titanium orthosilicate (#82) by r2SCAN meta-GGA (remark: doubtful: it includes the strain energy of another functional's geometry) -> formation enthalpy -3.11 eV per atom
half-Heusler HfPtGe (#216) by DFT (PBE) (remark: doubtful) -> εs 21.1
CsLaCl4 (R-3m), at 4.5 GPa by HSE06 hybrid DFT -> computed smallest valence-to-conduction band gap at the same k-point 6.171 eV
PbCdSSe (#156), +0.5% [11-20] uniaxial strain by DFT (PBEsol) -> computed VBM–CBM gap 0.47 eV
SrFeGe2O6 (C2/c) by r2SCAN meta-GGA -> maximum spin magnetic moment on a single atom 3.670 Bohr magnetons
GeSiN2O (#8) by PBE+D3(BJ) -> computed VBM–CBM gap 3.28 eV
tolbachite (CuCl2) (C2/m), +1.5% shear strain between [100] and [010] by rev-vdW-DF2 -> maximum spin magnetic moment on a single atom 0.475 Bohr magnetons, strain energy Es 0.187 meV/atom, shear stress component 0.156 GPa [experiment: unstrained CuCl2 (monoclinic layered, C2/m): ordered moment 0.5 μB (for Cu, 2 K, neutron powder diffraction)]
w-boron nitride by HSEsol -> computed smallest valence-to-conduction band gap at the same k-point 9.906 eV [experiment: BN (hexagonal (layered), P63/mmc): smallest direct gap 6.42 eV (film, 300 K, photocurrent excitation spectroscopy)]